DFT results

Q: What does DFT (r2SCAN) give for HfTiV8Si6 [C2]?
A: The a-axis length is 10.67 angstrom, the unit-cell parameter b is 9.562 angstrom and the unit-cell parameter c is 4.739 angstrom.

Q: What does DFT (r2SCAN) give for Ag8Ge (silver germanide) [I4/mmm, #139]?
A: The formation energy is 0.06 eV per atom.

Q: What does DFT (PBEsol) give for Nb substituting for W (site 2 of 4) in W4Ni3 [P1] (1 in 16)?
A: The a-axis length is 2.647 angstrom, the unit-cell parameter b is 5.981 angstrom, the unit-cell parameter c is 6.632 angstrom, the mean distance between the dopant and its 12 nearest neighbours is 2.708 angstrom and the atomic volume change ΔΩ/Ω0 is 0.415 %.

Task: estimate the hybrid DFT (HSE06) result for BaLaNiRuO6 [I-4, #82].
Answer: calculated E_gap 2.22 eV

Task: estimate the r²SCAN+SOC result for the (111) surface of CaTl3 [Pm-3m] (5.5 Å film).
Answer: electron work function 3.75 eV

Q: What does DFT (r2SCAN) give for a neutral S vacancy defect (site 2 of 8) in WTiMo2S8 (tungsten titanium molybdenum sulfide) [P3m1, #156] (cell size N_atoms = 36)?
A: The density of states N(E) averaged over approximately EF ± 0.4 eV is 0.181 states/eV per atom.

Task: estimate the PET-MAD-S 1.6 (machine-learned potential) result for Si substituting for Ge (8-fold site) in Ca5Ge3 [I4/mcm] (1 in 12).
Answer: substitution energy E_sub 0.58 eV

Task: estimate the r²SCAN+rVV10 result for V substituting for Cr (site 1 of 2) in AgBiCr2O8 [I-4] (1 in 8).
Answer: net spin magnetisation per cell 1 μB and maximum spin magnetic moment on a single atom 0.195 μB

Task: estimate the DFT (PBEsol) result for Ba on the K site in K2NaRhH6 (potassium sodium rhodium hydride) [P-3m1, #164] (substituted fraction x = 1/12).
Answer: calculated max. energy gap near EF 2.660 eV and calculated energy gap between occupied and unoccupied states 0.000 eV

Q: What does DFT (r2SCAN) give for a neutral N interstitial in CaAg3Ga2 [P6/mmm] (36-atom cell, from the pure elements)?
A: The defect formation energy is 0.24 eV.

Task: estimate the hybrid DFT (HSE06) result for a film with its surfaces parallel to the (001) planes of Fe4Zn3 intermetallic (~10 Å thick ({100} of the parent cubic lattice), outermost Zn replaced by Hg).
Answer: density of states N(E) averaged over approximately EF ± 0.2 eV 0.349 states/eV per atom, spin polarisation in the vicinity of the Fermi level -36.18 % and maximum spin magnetic moment on a single atom 3.047 μB

Task: estimate the rev-vdW-DF2 result for Pt on the Ta site (site 2 of 2) in tantalum triselenide [P21/m, #11] (substituted fraction x = 1/8) (remark: doubtful: it includes the strain energy of another functional's geometry).
Answer: substitution energy E_sub 3.13 eV

Task: estimate the hybrid DFT (HSE06) result for a (110) film of NiCu4 (about 8 Å thick ({210} on the underlying cubic axes)).
Answer: calculated E_gap 0.00 eV

Q: What does DFT (r2SCAN) give for the (100) face of Co3PdNi3 intermetallic [I4mm, #107] (film thickness 3.8 Å)?
A: The magnetic moment per atom is 1.30 μB/atom.

Q: What does PET-OMat-S (machine-learned potential) give for Eu on the Sr site in SrLa4 intermetallic [I4/mmm, #139] (substituted fraction x = 1/5)?
A: The substitution energy E_sub is -0.15 eV.

Task: estimate the PET-OMAD-S (machine-learned potential) result for CuAl4 intermetallic [R-3m, #166].
Answer: bulk elastic modulus 80 GPa

Task: estimate the DFT (PBEsol) result for the (100) face of NbCu2 intermetallic [I4/mmm, #139] (film thickness 5.4 Å).
Answer: electron work function 4.44 eV

Q: What does r²SCAN+D4 give for neutral antisite As on the In sublattice in InGa2As3 (indium gallium arsenide) [Pmm2, #25] (pure-element reservoirs, 24-atom supercell) (remark: doubtful: it includes the strain energy of another functional's geometry)?
A: The defect formation energy is 2.06 eV.

Task: estimate the r²SCAN+rVV10 result for Te on the Se site in Hf6CoSe2 (hafnium cobalt selenide) [P31m, #157] (substituted fraction x = 1/6).
Answer: substitution energy E_sub 0.88 eV

Q: What does DFT (PBEsol) give for a neutral Zn-on-La antisite in La2MnZnN [P4/mmm] (30-atom cell)?
A: The density of states N(E) averaged over approximately EF ± 0.4 eV is 0.724 states/eV per atom, the net spin magnetisation per cell is 0.000 μB and the maximum spin magnetic moment on a single atom is 2.272 μB.

Q: What does rSCAN give for Li4SnSiS6 [P1, #1] (remark: doubtful: it includes the strain energy of another functional's geometry)?
A: The ΔH_mix relative to Li2SiS3 (Cc) and Li2SnS3 (Cc) is 2.876 meV per atom.

Task: estimate the hybrid DFT (HSE06) result for P on the O site (3-fold site) in Sr2InSbO6 [C2/m, #12] (substituted fraction x = 1/18).
Answer: calculated max. energy gap near EF 1.509 eV, calculated energy gap between occupied and unoccupied states 1.509 eV, net spin magnetisation per cell 1 μB and maximum spin magnetic moment on a single atom 0.490 μB
Measurements on undoped Sr2InSbO6 (P21/c) find a band gap of 4.2 eV (powder, diffuse reflectance).

Q: What does DFT (PBEsol) give for LaAgCuGe2 (lanthanum silver copper germanide) [I-4m2, #119] (remark: without LO-TO splitting)?
A: The ω_max(Γ) is 244 cm⁻¹.

Task: estimate the DFT (r2SCAN) result for In substituting for Sb (site 2 of 2) in GeSb2Te4 [R3m] (1 in 8) (remark: doubtful: it includes the strain energy of another functional's geometry).
Answer: substitution energy E_sub -0.69 eV